Task: estimate the DFT (LDA) result for Cs3SbTe3 in No. 160.
Answer: computed band gap 1.02 eV

Q: What does SevenNet-l3i5 (machine-learned potential) give for Cu2SiSe3 in Imm2?
A: The formation energy is -0.28 eV/atom.

Q: What does DFT-PBEsol give for PtPdCr6N2 in No. 225 ([001]–[110] shear strain: +2.25%) (remark: doubtful)?
A: The spin polarisation near the Fermi level is 5.11 % and the shear stress is 3.073 GPa.

Q: What does DFT-r2SCAN give for Ba4N2HI in R-3m?
A: The static dielectric constant is 56.1.

Q: What does DFT-HSE06 give for V5Pt in C2/m (on the lattice of Ta5Pt)?
A: The density of states within about 0.2 eV of the Fermi level is 0.744 states/eV per atom.

Task: estimate the DFT-r2SCAN result for GaB2As3 in No. 156 (cell parameters taken from GaB2P3).
Answer: density of states within about 0.2 eV of the Fermi level 0.056 states/eV per atom

Q: What does HSE12+SOC give for CuIrHf in No. 63 (biaxially strained by +1.6% in the (010) plane)?
A: The computed band gap is 0.00 eV.

Q: What does DFT-HSE06 give for RhNiHg2 in P4/mmm (remark: without LO-TO splitting)?
A: The highest zone-center phonon frequency is 196 cm-1.

Task: estimate the PET-OMat-S (machine-learned potential) result for Ta3Nb2 in I4/mmm.
Answer: elastic constant C44 13.52 GPa, Poisson's ratio (Hill average) 0.444, longitudinal speed of sound in a polycrystal 3.951 km/s, transverse speed of sound in a polycrystal 1.253 km/s and elastic Debye temperature 161.2 K

Q: What does DFT (LDA) give for PtMoZr2 in No. 225?
A: The density of states within about 0.2 eV of the Fermi level is 0.450 states/eV per atom and the mean Fermi velocity is 4.458 10⁵ m/s.

Q: What does MACE-MPA-0 (machine-learned potential) give for Hg2Pb4S3Se3 in No. 12?
A: The lowest optical phonon at the zone centre (negative if imaginary) is -77.56 cm⁻¹.

Task: estimate the DFT-r2SCAN result for TiRe in Pm-3m.
Answer: lattice constant a 3.105 Å, density 12.98 g/cm³ and mean distance to the nearest neighbour 2.689 Å
In the lab, TiRe (Pm-3m) shows a = 3.104 Å (diffraction).

Q: What does optB88-vdW give for CoPS in No. 31 (+1% uniaxial deformation along [100])?
A: The energy relative to the unstrained cell is 0.895 meV/atom and the uniaxial stress, positive in tension is 2.200 GPa.

Q: What does PBEsol+SOC give for TiCrSe2 in P-31m (remark: doubtful)?
A: The net magnetic moment is 0.56 μB/atom.

Q: What does DFT-HSE06 give for Ag3Y2 in No. 139?
A: The computed band gap is 0.00 eV.

Q: What does EV93 give for SnCu2GeTe4 in No. 121?
A: The density of states within about 0.2 eV of the Fermi level is 0.566 states/eV per atom.